DFT results

## LaLuV₂O₈ (space group I4̄m2)
r2SCAN meta-GGA results
calculated minimum direct band gap: 3.382 eV

## Bi₄O₇ (space group P1̄), (001) biaxial strain, ε = -2%
HSE06 hybrid DFT results
calculated minimum direct band gap: 2.316 eV
measured: unstrained Bi4O7 (P-1): band gap = 1.82 eV (powder, UV-vis diffuse reflectance)

## Ga₂Al₄P₃Bi₃ (space group P4̄m2)
M06-2X results
calculated minimum direct band gap: 2.675 eV

## Pb₃GeSSe₃ (space group Cm), at the lattice parameters of Pb₃SnSSe₃
optB86b-vdW results
calculated minimum direct band gap: 0.662 eV

## GaAlB2N4 (space group Pm), -3% biaxial strain in the (010) plane
DFT-LDA results
calculated minimum direct band gap: 4.322 eV

## ScN (space group R3m)
PBE0+SOC results
calculated minimum direct band gap: 4.612 eV
measured: ScN (rock-salt, Fm-3m): smallest direct gap = 2.1 eV

## CaPb₂Br₅Cl (space group Cm)
PBEsol+D3(BJ) results
calculated minimum direct band gap: 3.331 eV

## LuScAs2O8 (space group I-4m2)
M06-SX results
calculated minimum direct band gap: 6.632 eV

## MgTiN2 (space group R-3m)
r2SCANh results
calculated minimum direct band gap: 2.419 eV

## GeSn₃O₈ (space group Pmmm)
WC results
calculated minimum direct band gap: 0.527 eV

## PbSnO3 (space group Pnma)
HSE06 hybrid DFT results
calculated minimum direct band gap: 3.137 eV
measured: PbSnO3 (Fd-3m): band gap = 2.8 eV (powder, UV-vis diffuse reflectance)

## InGa₂P₂Sb (space group Imm2), -1.5% axial strain in the [010] direction
MS2 results
calculated minimum direct band gap: 0.497 eV

## InAl2Sb3 (space group Pmn21)
PBEsol0 results
calculated minimum direct band gap: 1.841 eV

## SrAl₂Te₄ (space group P4/nbm), (110) biaxial strain, ε = -2%
HSE06 hybrid DFT results
calculated minimum direct band gap: 2.021 eV

## SnBr₂I₂ (space group C2/c), pressure: 4.5 GPa
GLLB-SC results
calculated minimum direct band gap: 2.791 eV

## MgBi₄O₈ (space group P1̄)
HISS results
calculated minimum direct band gap: 2.803 eV

## TiSnPtS₆ (space group R3)
r2SCAN+D3(BJ) results
calculated minimum direct band gap: 1.074 eV

## MgGeSe₃ (space group R3̄)
HISS results
calculated minimum direct band gap: 1.134 eV

## InSe (space group C2/m)
DD-r2SCANH+SOC results
calculated minimum direct band gap: 1.692 eV
measured: InSe (layered): smallest direct gap = 1.42 eV (optical)

## Cu₂ZnSiS₂Te₂ (space group C2), (001) biaxial strain, ε = -1.5%
HSE06 hybrid DFT results
calculated minimum direct band gap: 1.792 eV
E_strain: 3.190 meV per atom
mean biaxial stress (tension positive): -1.551 GPa

## Ga₂AlN₃ (space group I4̄m2), pressure: 7.5 GPa
GW (G0W0 from r2SCAN) results
calculated minimum direct band gap: 4.340 eV
measured: Ga2AlN3 (alloy, P63mc): band gap = 4.09 eV (film, photoluminescence peak)

## Cd₂ZnSe₃ (space group P3m1), at the lattice parameters of Cd₂ZnS₃
HSE06 hybrid DFT results
calculated minimum direct band gap: 1.953 eV
measured: unstrained Cd2ZnSe3 (alloy, P63mc): band gap = 1.99 eV (295 K, photoluminescence)

## KAs₄O₆Br (space group P6/mmm)
r2SCAN0 results
calculated minimum direct band gap: 5.624 eV

## Cd₃ZnS₂Te₂ (space group P3m1), pressure: 4.5 GPa
r2SCANh results
calculated minimum direct band gap: 1.128 eV